{"compound": "β-tin Si", "space_group": "I4₁/amd", "method": "r2SCAN", "V/N [Å3/atom]": 15.3, "measured": "Si (Fd-3m): volume = 20.02 Å³/atom (298 K, diffraction)"}
{"compound": "orthorhombic YAu₂Zn₅", "space_group": "Immm", "system": "+1.5% (001) biaxial strain", "method": "PBEsol", "V/N [Å3/atom]": 17.5}
{"compound": "rhombohedral Ni₃Te₄", "space_group": "R3̄m", "system": "at 15 gigapascals", "method": "HISS", "V/N [Å3/atom]": 17.3}
{"compound": "triclinic C₄H₁₂I₄N₂", "space_group": "P1̄", "system": "at 4 gigapascals", "method": "HSE06", "V/N [Å3/atom]": 12.3, "measured": "C4H12I4N2 (P-1) at ambient pressure: volume = 14.74 Å³/atom (295 K, diffraction)"}
{"compound": "trigonal BaZrPd₂Sb₂", "space_group": "P3̄m1", "system": "+3% (0001) biaxial strain", "method": "PBEsol", "V/N [Å3/atom]": 24.6}
{"compound": "monoclinic ordered Tl₂S₀.₅Se₀.₅", "space_group": "C2/m", "method": "r²SCAN+rVV10", "V/N [Å3/atom]": 30.7}
{"compound": "Si5C", "space_group": "P2/m", "system": "-1.5% biaxial strain in the (001) plane", "method": "GFN1-xTB (tight binding)", "V/N [Å3/atom]": 17.5}
{"compound": "tetragonal NbTaGe", "space_group": "I4/mmm", "method": "r²SCAN-L", "V/N [Å3/atom]": 17.5}
{"compound": "BaSiO3", "space_group": "R-3m", "method": "HSE06", "V/N [Å3/atom]": 11.8}
{"compound": "orthorhombic RuRhNiIr", "space_group": "Cmm2", "method": "r2SCAN", "V/N [Å3/atom]": 13.5}
{"compound": "MnTiF6", "space_group": "P-1", "system": "-1% biaxial strain in the (010) plane", "method": "PET-OMat-S (machine-learned potential)", "V/N [Å3/atom]": 15.4}
{"compound": "TaTi2W3Al2", "space_group": "C2", "method": "PBEsol", "V/N [Å3/atom]": 15.7}
{"compound": "orthorhombic In₄N₂PAs", "space_group": "Aem2", "method": "r2SCAN", "V/N [Å3/atom]": 20.6}
{"compound": "trigonal Mg₃Cd₂ZnTe₆", "space_group": "P3m1", "method": "PBEsol", "V/N [Å3/atom]": 32.8}
{"compound": "Ba2Rh2Zn", "space_group": "R-3m", "system": "-0.8% biaxial strain in the (10-10) plane", "method": "PBEsol", "V/N [Å3/atom]": 31.6}
{"compound": "tetragonal Ag₉Cu", "space_group": "P4/m", "system": "-3% (100) biaxial strain", "method": "EAM (force field)", "V/N [Å3/atom]": 16.4}
{"compound": "rhombohedral MgPbSSe", "space_group": "R3m", "system": "uniaxial [0001] strain of -1.2%", "method": "PET-OMat-S (machine-learned potential)", "V/N [Å3/atom]": 23.7}
{"compound": "orthorhombic NaO₂Cl", "space_group": "Cmcm", "method": "LDA", "V/N [Å3/atom]": 13.2}
{"compound": "RbCuWO4", "space_group": "I-4", "system": "-1.5% biaxial strain in the (001) plane", "method": "HSE06", "V/N [Å3/atom]": 19.4}
{"compound": "rhombohedral As₂SSe₂", "space_group": "R3̄m", "system": "at 8 gigapascals", "method": "rev-vdW-DF2", "V/N [Å3/atom]": 19.6}
{"compound": "D019 V3Sn", "space_group": "P63/mmc", "method": "PBEsol", "V/N [Å3/atom]": 15.1, "measured": "volume = 15.99 Å³/atom (diffraction)"}
{"compound": "HfZrTaS6", "space_group": "P3m1", "system": "at 0.5 GPa", "method": "rev-vdW-DF2", "V/N [Å3/atom]": 20.8}
{"compound": "monoclinic Pb₂HgS₂Br₂", "space_group": "C2/m", "method": "LDA", "remark": "doubtful: it relaxed to a cell whose proportions differ from the given one's by over 8%", "V/N [Å3/atom]": 28.0}
{"compound": "TiNbN2", "space_group": "P4/mmm", "system": "-0.8% biaxial strain in the (001) plane", "method": "HSE06", "V/N [Å3/atom]": 9.8}